First-principles data

Within DFT (PBE), ordered PbS₀.₂Se₀.₂Te₀.₆ in I4mm is found to have an E_f of -0.4 eV atom⁻¹.
Y₃Sc₂InAs₆ in P3m1 was studied in PET-OMAD-S (machine-learned potential) (remark: without LO-TO splitting), where its highest Γ-point phonon frequency equals 265 cm^-1.
Within DFT (PBEsol), titanium dioxide in P3₁21 (remark: without LO-TO splitting) is found to have a highest Γ-point phonon frequency of 975 cm^-1. In experiments on TiO2 (P42/mnm), the highest zone-centre phonon is 828 cm⁻¹ (300 K, polarised Raman).
YAs₃O₈ in Cm was studied in DFT (PBEsol), where its orientationally averaged effective hole mass (harmonic average) equals 2.006 m_0.
Within DFT (PBEsol), a sheet of Ga2Se2Te is found to have a mean density of states in a window of roughly ±0.2 eV centred on EF of 0.263 states/eV per atom.
Within HSE06@PBE, InBN₂ in R3m is found to have a theoretical band-gap energy of 1.9 eV.
Within HSE06@PBE, a 2D sheet of arsenic trisulfide is found to have a theoretical min. direct gap of 1.720 eV.
Within rev-vdW-DF2, Mn₃Ni₃AsP₂ in P6̄ (-1.2% isotropic strain within the (0001) plane) is found to have a mean density of states in a window of roughly ±0.2 eV centred on EF of 0.586 states/eV per atom, a spin polarisation near the Fermi level of -60.36 % and a largest on-site spin moment of 2.258 μB.